First-principles data

lanthanum copper oxysulfide [No. 129]; RPBE; theoretical lowest direct bandgap: 1.70 eV [observed: band gap 3.1 eV (298 K)]
beta-strontium cyanamide; PBEsol; theoretical lowest direct bandgap: 4.18 eV
delta-cesium lead iodide [No. 62], structure relaxed with r2SCAN+rVV10; r2SCAN0; theoretical lowest direct bandgap: 4.14 eV
NdVO4 [I41/amd], on the r2SCAN structure; DD-r2SCANH (remark: 4f levels left out); theoretical lowest direct bandgap: 5.63 eV [observed: optical gap 3.72 eV (at room temperature, by reflectance and optical absorption, on a single crystal)]
Pb7O4(BO3)Br3 [C2/c], on the r2SCAN structure; TASK; theoretical lowest direct bandgap: 3.30 eV
Pb3(B3O7)(NO3) [No. 62]; r2SCAN0; theoretical lowest direct bandgap: 5.57 eV
Pb2VO2(SeO3)2Cl [No. 4], single point on the r2SCAN geometry; TASK; theoretical lowest direct bandgap: 1.91 eV
Zn3As2 [P42/nmc]; PBE0; theoretical lowest direct bandgap: 1.17 eV [observed: Zn3As2 (I41/acd): band gap 1.0 eV]